formula  space group  case  functional  computed band gap [eV]  measured
β-berlinite (AlPO4)  -  -  DD-RSH-CAM  10.9  AlPO4 (phase not stated): optical gap 8.1 eV
triclinic LiGeS2  P-1  start: r²SCAN  GW (G₀W₀@r2SCAN)  3.6  -
hexagonal BeNaSb  P63/mmc  -  HSE06 hybrid DFT  1.5  -
hexagonal AlScCO  P63mc  -  GW (G₀W₀@r2SCAN)  2.6  -
orthorhombic ZnMg2Se2S  Cmc21  -  HSE06 hybrid DFT  3.5  -
tetragonal Ni4CaP3  P4/mmm  -  r2SCAN meta-GGA  0.0  -
rhombohedral WLaN3  -  -  r2SCAN meta-GGA  1.5  band gap 1.2 eV (powder)
cubic Zn5Hf  F-43m  -  r2SCAN meta-GGA  0.0  -